{"compound": "IrNiGe2", "space_group": "Pmn21", "system": "+1% biaxial strain in the (001) plane, other dimensions held", "method": "PET-OMat-S (machine-learned potential)", "total energy per atom referenced to zero strain [meV atom⁻¹]": 3.426, "⟨σ∥⟩ (tension positive) [GPa]": 3.584}
{"compound": "MgTe", "space_group": "P6422", "method": "DFT-LDA", "mean atomic volume [Å³ per atom]": 29, "observed": "MgTe (P63mc): volume 32.42 Å³/atom (diffraction)"}
{"compound": "ordered LiZn0.5Cd0.5P", "space_group": "P-4m2", "system": "uniaxial [100] strain of +2%", "method": "GGA-PBE", "mean atomic volume [Å³ per atom]": 18}
{"compound": "4H-SnS2", "method": "r2SCAN+rVV10", "mean atomic volume [Å³ per atom]": 23}
{"compound": "Mg2LiPd3In2", "space_group": "P-4m2", "method": "GGA-PBEsol", "DOS at the Fermi level [states/eV per atom]": 0.337}
{"compound": "ordered W0.5Mo0.5SSe", "space_group": "P-6m2", "system": "(0001) biaxial strain, ε∥ = +3%, ε⊥ = 0", "method": "PET-OMat-S+D3(BJ) (machine-learned potential)", "total energy per atom referenced to zero strain [meV atom⁻¹]": 25.43, "⟨σ∥⟩ (tension positive) [GPa]": 6.896}
{"compound": "rock salt TiN", "system": "+1.5% strain along the [110] axis, no transverse cell relaxation", "method": "MEAM (force field)", "total energy per atom referenced to zero strain [meV atom⁻¹]": 3.311, "uniaxial tensile stress (negative in compression) [GPa]": 7.267}
{"compound": "HfVNb2N4", "space_group": "P2/m", "method": "PET-OMAD-S (machine-learned potential)", "mean atomic volume [Å³ per atom]": 10}